MgPd2Cu (P4/mmm, tetragonal) | DFT-r2SCAN | crystallographic density D_x 8.727 g/cc | average distance from each atom to its closest neighbor 2.629 Å | a-axis length 3.081 Å | lattice constant c 6.026 Å | Cu-site bond length averaged over the 12 nearest neighbours 2.755 Å
CuAu-ordered CuAlSe2 (P-4m2) | r2SCAN+D3(BJ) | crystallographic density D_x 4.891 g/cc | average distance from each atom to its closest neighbor 2.454 Å | a-axis length 3.862 Å | lattice constant c 5.656 Å | shortest interatomic distance involving Cu 2.454 Å [measured: CuAlSe2 (chalcopyrite, I-42d): density = 4.7 g/cm³]
YSc2In3N6 (P-3m1, trigonal) | DFT-r2SCAN | crystallographic density D_x 6.705 g/cc | average distance from each atom to its closest neighbor 2.307 Å | a-axis length 3.293 Å | lattice constant c 16.02 Å | In-site bond length averaged over the 6 nearest neighbours 2.331 Å
V2CO (P4/mmm, tetragonal) | DFT-r2SCAN (remark: not the ground state; doubtful) | crystallographic density D_x 5.723 g/cc | average distance from each atom to its closest neighbor 2.100 Å | a-axis length 2.970 Å | lattice constant c 4.274 Å | V-site bond length averaged over the 6 nearest neighbours 2.112 Å
BaPd2P4 (I4/mmm, tetragonal) | DFT-r2SCAN | crystallographic density D_x 5.636 g/cc | average distance from each atom to its closest neighbor 2.418 Å | a-axis length 6.845 Å | lattice constant c 5.963 Å | Pd-site bond length averaged over the 4 nearest neighbours 2.392 Å [measured: a = 6.831, c = 5.936 Å (single crystal, single-crystal X-ray diffraction)]
NaLi2Sb (Amm2) | DFT-PBEsol | crystallographic density D_x 2.204 g/cc | average distance from each atom to its closest neighbor 2.829 Å | a-axis length 5.947 Å | unit cell dimension b 4.817 Å | lattice constant c 8.344 Å | Na-site bond length averaged over the 2 nearest neighbours 2.974 Å
CrCo2 (Immm, orthorhombic) | DFT-PBEsol | crystallographic density D_x 9.113 g/cc | average distance from each atom to its closest neighbor 2.432 Å | a-axis length 2.432 Å | unit cell dimension b 3.459 Å | lattice constant c 7.358 Å | Cr-site bond length averaged over the 12 nearest neighbours 2.444 Å
Sr2K2NiO2S2 (I4/mmm) | DFT-r2SCAN | crystallographic density D_x 3.796 g/cc | average distance from each atom to its closest neighbor 2.586 Å | a-axis length 4.148 Å | lattice constant c 20.76 Å | S-site bond length averaged over the 9 nearest neighbours 3.126 Å
Pb3Si (Pmma, orthorhombic) | DFT-r2SCAN | crystallographic density D_x 7.543 g/cc | average distance from each atom to its closest neighbor 2.791 Å | a-axis length 4.605 Å | unit cell dimension b 4.553 Å | lattice constant c 13.64 Å | Pb-site bond length averaged over the 4 nearest neighbours 2.899 Å
Ag3VTe4 (P-43m, cubic) | DFT-r2SCAN | crystallographic density D_x 5.604 g/cc | average distance from each atom to its closest neighbor 2.654 Å | a-axis length 6.401 Å | Ag-site bond length averaged over the 4 nearest neighbours 2.723 Å
CaPtBi2 (P-6m2) | DFT-PBEsol | crystallographic density D_x 9.708 g/cc | average distance from each atom to its closest neighbor 2.943 Å | mean interatomic distance between calcium and its 6 nearest neighbouring atoms 3.297 Å | mean interatomic distance between platinum and its 6 nearest neighbouring atoms 2.824 Å
Hf2TiN2 (R3m) | DFT-r2SCAN | crystallographic density D_x 10.96 g/cc | average distance from each atom to its closest neighbor 2.191 Å | a-axis length 3.138 Å | lattice constant c 23.08 Å | Ti-site bond length averaged over the 6 nearest neighbours 2.222 Å
Cu2AlInSeSTe2 (P1) | DFT-r2SCAN | crystallographic density D_x 5.281 g/cc | average distance from each atom to its closest neighbor 2.417 Å | a-axis length 5.849 Å | unit cell dimension b 5.880 Å | lattice constant c 7.116 Å | mean interatomic distance between aluminum and its 4 nearest neighbouring atoms 2.494 Å
MgCu4Tl (F-43m) | DFT-r2SCAN | crystallographic density D_x 9.194 g/cc | average distance from each atom to its closest neighbor 2.624 Å | a-axis length 7.040 Å | Tl-site bond length averaged over the 16 nearest neighbours 2.952 Å
C15 NbCo2 (Fd-3m, cubic), biaxially strained by +3% in the (001) plane | DFT-r2SCAN | crystallographic density D_x 9.113 g/cc | average distance from each atom to its closest neighbor 2.485 Å | minimum distance from Nb to its nearest neighbors 2.724 Å | maximum distance from Nb to its first-shell neighbors 2.924 Å | lattice strain perpendicular to the (001) planes -2.593 %
FeBe3 (P4/mmm, tetragonal) | DFT-PBEsol (remark: not the ground state) | crystallographic density D_x 4.170 g/cc | average distance from each atom to its closest neighbor 2.253 Å | a-axis length 3.186 Å | lattice constant c 3.252 Å | Be-site bond length averaged over the 12 nearest neighbours 2.268 Å
Cd3STe2 (P-3m1, trigonal) | DFT-r2SCAN | crystallographic density D_x 6.802 g/cc | average distance from each atom to its closest neighbor 2.910 Å | a-axis length 4.148 Å | lattice constant c 10.23 Å | Cd-site bond length averaged over the 6 nearest neighbours 2.943 Å
Zr4AlC2Sb (P-6m2, hexagonal) | DFT-PBEsol | crystallographic density D_x 6.481 g/cc | average distance from each atom to its closest neighbor 2.475 Å | a-axis length 3.339 Å | lattice constant c 14.27 Å | Al-site bond length averaged over the 12 nearest neighbours 3.185 Å
LuCuGe (P6_3mc, hexagonal) | DFT-r2SCAN | crystallographic density D_x 9.763 g/cc | average distance from each atom to its closest neighbor 2.588 Å | a-axis length 4.199 Å | lattice constant c 6.932 Å | Ge-site bond length averaged over the 10 nearest neighbours 2.829 Å
K2SrPb2Se4 (C2/m) | DFT-r2SCAN | crystallographic density D_x 4.954 g/cc | average distance from each atom to its closest neighbor 2.927 Å | a-axis length 18.36 Å | unit cell dimension b 4.316 Å | lattice constant c 8.558 Å | conventional unit cell angle β 117.7 deg
NaSr2LaTe4 (P2/m) | DFT-HSE06 | crystallographic density D_x 4.900 g/cc | average distance from each atom to its closest neighbor 3.247 Å | a-axis length 8.050 Å | unit cell dimension b 4.687 Å | lattice constant c 8.043 Å | conventional unit cell angle β 108.9 deg
HfPt5 (Cmmm) | DFT-r2SCAN | crystallographic density D_x 20.12 g/cc | average distance from each atom to its closest neighbor 2.781 Å | a-axis length 3.950 Å | unit cell dimension b 12.02 Å | lattice constant c 4.013 Å | Hf-site bond length averaged over the 12 nearest neighbours 2.808 Å
ordered PdAl1.75In0.25 (P-43m, cubic) | DFT-r2SCAN | crystallographic density D_x 5.691 g/cc | average distance from each atom to its closest neighbor 2.557 Å | a-axis length 5.970 Å | mean interatomic distance between aluminum and its 4 nearest neighbouring atoms 2.574 Å | mean interatomic distance between indium and its 4 nearest neighbouring atoms 2.673 Å
ordered Cd0.4Hg0.4Zn0.2Se (Cm, monoclinic) | DFT-r2SCAN | crystallographic density D_x 6.498 g/cc | average distance from each atom to its closest neighbor 2.580 Å | a-axis length 14.19 Å | unit cell dimension b 4.272 Å | lattice constant c 10.50 Å | conventional unit cell angle β 119.2 deg
La2RuGaSb (P4/mmm) | DFT-r2SCAN | crystallographic density D_x 6.720 g/cc | average distance from each atom to its closest neighbor 2.767 Å | a-axis length 5.420 Å | lattice constant c 4.798 Å | Ru-site bond length averaged over the 2 nearest neighbours 2.399 Å
ZrPtNiCu (Pmmm, orthorhombic) | DFT-r2SCAN | crystallographic density D_x 11.61 g/cc | average distance from each atom to its closest neighbor 2.686 Å | a-axis length 3.795 Å | unit cell dimension b 3.803 Å | lattice constant c 4.048 Å | Zr-site bond length averaged over the 12 nearest neighbours 2.746 Å
ordered Mg0.5Hg0.5Se (R3m, rhombohedral) | DFT-r2SCAN | crystallographic density D_x 5.703 g/cc | average distance from each atom to its closest neighbor 2.605 Å | a-axis length 4.303 Å | lattice constant c 20.86 Å | Hg-site bond length averaged over the 4 nearest neighbours 2.666 Å
CoSnSi (F-43m, cubic) | DFT-r2SCAN | crystallographic density D_x 7.162 g/cc | average distance from each atom to its closest neighbor 2.493 Å | a-axis length 5.757 Å | Sn-site bond length averaged over the 4 nearest neighbours 2.493 Å
NbCd3 (Pm-3m, cubic) | DFT-r2SCAN | crystallographic density D_x 9.142 g/cc | average distance from each atom to its closest neighbor 3.023 Å | a-axis length 4.275 Å | Cd-site bond length averaged over the 12 nearest neighbours 3.023 Å [measured: a = 4.215 Å (ordered Cu3Au type)]
spinel CuGa2O4 (Fd-3m) | DFT-r2SCAN | crystallographic density D_x 6.156 g/cc | average distance from each atom to its closest neighbor 1.975 Å | a-axis length 8.321 Å | Cu-site bond length averaged over the 4 nearest neighbours 1.969 Å [measured: density = 6.17 g/cm³ (spinel, X-ray density), a = 8.31 Å (spinel)]
ordered Sr0.5Ca0.5BiBS4 (Cm, monoclinic) | DFT-r2SCAN (remark: doubtful: two programs disagree under PBEsol) | crystallographic density D_x 3.966 g/cc | a-axis length 13.52 Å | lattice constant c 8.582 Å | conventional unit cell angle β 106.5 deg | mean interatomic distance between strontium and its 9 nearest neighbouring atoms 3.215 Å
V2Nb2CN3 (P4mm, tetragonal) | DFT-r2SCAN | crystallographic density D_x 7.144 g/cc | average distance from each atom to its closest neighbor 2.063 Å | a-axis length 3.051 Å | lattice constant c 8.534 Å | V-site bond length averaged over the 6 nearest neighbours 2.128 Å